First-principles data

Q: What does DFT-PBEsol give for InAl2P2Sb in Imm2?
A: The volume is 25 A^3/atom.

Task: estimate the PBEsol+DMFT result for TiAlB4 in P6/mmm (biaxially strained by -3% in the (11-20) plane).
Answer: calculated bandgap 0.0 eV

Task: estimate the SCAN+rVV10 result for SrMnSb2 in P4/nmm (+1.5% (001) biaxial strain, out-of-plane dimension fixed).
Answer: maximum atom-resolved spin moment 4.111 μB, strain energy per atom 4.758 meV atom⁻¹ and average of the two in-plane principal stresses (tension taken as positive) 1.750 GPa
In experiments on unstrained SrMnSb2 (orthorhombic Pnma), the ordered moment is 4 μB (single crystal, for Mn, 80 K, single-crystal neutron diffraction).

Task: estimate the DFT-r2SCAN result for Rb2K2MgP2 in R-3m (at the lattice parameters of Rb2K2CdP2).
Answer: C33 37.68 GPa, C44 5.04 GPa, polycrystalline Poisson's ratio ν (Hill average) 0.305, longitudinal wave velocity of the polycrystalline aggregate 3.566 km/s, shear sound speed (polycrystalline) 1.888 km/s and Debye characteristic temperature from elastic data 186.4 K

Q: What does DFT-PBEsol give for BaGd2Se3 in C2/m (-0.8% biaxial strain in the (100) plane)?
A: The maximum first-shell bond length around barium is 3.182 Å and the strain along the (100) plane normal is 0.759 %.

Task: estimate the DFT-r2SCAN result for Cr2Ta2C3 in C2/m.
Answer: density of electronic states g(E) within roughly 0.2 eV on either side of the Fermi level 0.460 states/eV per atom, polycrystalline shear modulus in the Voigt-Reuss-Hill approximation 169.8 GPa, Young's modulus (Voigt–Reuss–Hill average) 419.3 GPa, polycrystalline Poisson's ratio ν (Hill average) 0.235, longitudinal wave velocity of the polycrystalline aggregate 6.670 km/s and shear sound speed (polycrystalline) 3.926 km/s

Q: What does DFT-HSE06 give for Hf3GeO8 in I-42m?
A: The C33 is 356.2 GPa, the C44 is 13.79 GPa and the polycrystalline Poisson's ratio ν (Hill average) is 0.399.

Q: What does DFT-PBEsol give for FePdSe4 in P21/c?
A: The volume is 17 A^3/atom.

Task: estimate the DFT-r2SCAN result for YInOSe2 in P4/nmm (remark: doubtful).
Answer: harmonic mean of the directional hole effective masses 0.564 m₀

Task: estimate the DFT-r2SCAN result for NbMo8 in I4/mmm.
Answer: density of electronic states g(E) within roughly 0.2 eV on either side of the Fermi level 0.527 states/eV per atom

Q: What does DFT-HSE06 give for Ni3Tl2SeS in R3m?
A: The calculated bandgap is 0.0 eV.

Task: estimate the optB88-vdW result for VCr7 in I4/mmm (at 4 GPa).
Answer: density of electronic states g(E) within roughly 0.2 eV on either side of the Fermi level 0.629 states/eV per atom

Task: estimate the DFT (LDA) result for ReTi2S2Se4 in P3m1 (remark: doubtful: it includes the strain energy of another functional's geometry).
Answer: formation energy from the elements -0.8 eV per atom

Q: What does HSE06+D3(BJ) give for In3TeS2 in P-3m1 (on the lattice of Bi3TeS2)?
A: The calculated bandgap is 0.0 eV.

Task: estimate the GFN1-xTB (tight binding) result for Ag5FCl4 in I4/mmm (remark: doubtful).
Answer: harmonic mean of the directional hole effective masses 6.710 m₀

Task: estimate the DFT-PBEsol result for SrLuFe2O5 in P4/mmm.
Answer: density of electronic states g(E) within roughly 0.2 eV on either side of the Fermi level 0.431 states/eV per atom, electron spin polarization in an energy window around E_F -40.11 %, polycrystalline shear modulus in the Voigt-Reuss-Hill approximation 76.74 GPa, Young's modulus (Voigt–Reuss–Hill average) 193.8 GPa, C11 304.6 GPa and C12 146.9 GPa